Computed values

According to AM05, Ca2SnTiO6 (P4/mmm) (remark: without LO-TO splitting) has a top optical phonon of 806 cm-1.

At the PBEsol level, SrAl2SnO6 (R32) shows an energy of formation of -2.54 eV/atom.

According to PBE, alumotantite (AlTaO4) ((100) plane strained biaxially by -3%) has a lattice constant a of 4.637 Å, a lattice constant b of 11.05 Å, a lattice constant c of 4.661 Å, a density of 7.562 g/cm³, a mean distance to the nearest neighbour of 1.877 Å and a shortest distance from Al to its first shell of neighbours of 1.861 Å. Experimentally, AlTaO4 (Pbcn) has a = 4.473, b = 11.308, c = 4.775 Å (diffraction, on the paper's own axes). Experimentally, unstrained AlTaO4 (alumotantite, Pbcn) has a density of 7.47 g/cm³.

According to rev-vdW-DF2, GaAlSbBi (Pmm2) has a volume of 31.7 Å³/atom.

At the PBEsol level, Sr2ScNbO6 (P4/mmm) shows a volume of 13.1 Å³/atom.

According to TPSS, cubic BAs (F-43m) ([001], [110] shear strain component = +2.25%) has an energy relative to the unstrained cell of 3.183 meV/atom and a shear stress of 3.260 GPa.

At the PBE level, ordered Ge2.5Si0.5N4 (R-3m) (remark: doubtful: it includes the strain energy of another functional's geometry) shows an energy of formation of -0.07 eV/atom.

According to PBE, ordered Ba0.5Sr0.5NbO3 (P4/mmm) ((001) plane strained biaxially by -2.25%) has a density of states at the Fermi level of 0.254 states/eV per atom.

At the AM05 level, Cs2NaBiF6 (Fm-3m) shows a hole mass (harmonic mean over directions) of 5.400 m_e.

At the HSE06@PBE level, Zn3SO2 (Cmc2_1) ((001) plane strained biaxially by +0.5%) shows a computed band gap of 2.65 eV.

According to r2SCAN+D3(BJ), alpha-SnO (P4/nmm) has a density of 6.494 g/cm³, a mean distance to the nearest neighbour of 2.217 Å, a lattice constant a of 3.795 Å, a lattice constant c of 4.783 Å and a shortest distance from Sn to another atom of 2.217 Å. When it is measured, the density is 6.45 g/cm³ (given as specific gravity) and a = 3.8, c = 4.84 Å.

At the PET-OMat-S (machine-learned potential) level, ordered Cd0.5Zn0.5S0.75Se0.25 (P3m1) shows a bulk modulus of 55 GPa.

At the LDA level, a two-dimensional crystal of GeP (+0.75% in-plane biaxial strain) shows an ionization energy of 5.84 eV.

According to PBE+D3(BJ), ordered W0.75Mo0.25S0.75Se1.25 (Cm) has a lattice constant a of 25.72 Å, a lattice constant b of 3.231 Å, a lattice constant c of 5.595 Å, a density of 8.332 g/cm³, a mean distance to the nearest neighbour of 2.460 Å and a β of the conventional cell of 102.6 °.

At the PBE level, Mg2AgSn2 (I4_1/amd) shows a density of states within about 0.2 eV of the Fermi level of 0.401 states/eV per atom.

According to PET-OMAD-S (machine-learned potential), In5Bi3 (I4/mcm) (-1% uniaxial strain along [110]) has a volume of 27.9 Å³/atom.

According to PBEsol, orthorhombic perovskite SrHfO3 (Pnma) has an energy of formation of -3.49 eV/atom. In the lab, SrHfO3 (Pnma) shows a formation enthalpy of -426.26 kcal/mol (298 K).

According to PBE+D3(BJ), Te-I (uniaxial [1-100] strain of -1.5%) has a lattice constant a of 4.266 Å, a lattice constant c of 6.000 Å, a density of 6.658 g/cm³, a mean distance to the nearest neighbour of 2.918 Å, a shortest distance from Te to its first shell of neighbours of 2.918 Å and a longest distance from Te to its first shell of neighbours of 2.922 Å. As measured, unstrained Te (A8, P3121) has a = 4.45, c = 5.88 Å. As measured, unstrained Te (hexagonal-rhombohedral, metallic, P3121) has a density of 6.24 g/cm³.

According to PBE, Ni3Sn2Sb2 (C2/m) ((001) plane strained biaxially by +1%) has a computed band gap of 0.00 eV.

According to PBEsol, ordered Sc0.5Al0.5N (P4/mmm) ((110) plane strained biaxially by -1.6%) (remark: without LO-TO splitting) has a top optical phonon of 669 cm-1.

At the PBE+U level, Eu2NiGa10 (I4/mmm) shows a largest spin moment on one atom of 6.730 μB.

At the PBE+D3(BJ) level, Sn3SSe5 (P3m1) (uniaxial [0001] strain of -4.5%) shows a volume of 24.2 Å³/atom.

According to PBE+D3(BJ), CdTeMoO6 (P-421m) (-1% biaxial strain in the (001) plane) (remark: without LO-TO splitting) has a top optical phonon of 938 cm-1.

According to PBE, Ti2Ta2NbCo5 (P4/mmm) ((110) plane strained biaxially by -1.5%) has a density of states within about 0.2 eV of the Fermi level of 1.236 states/eV per atom and a mean in-plane stress, positive in tension of -2.963 GPa.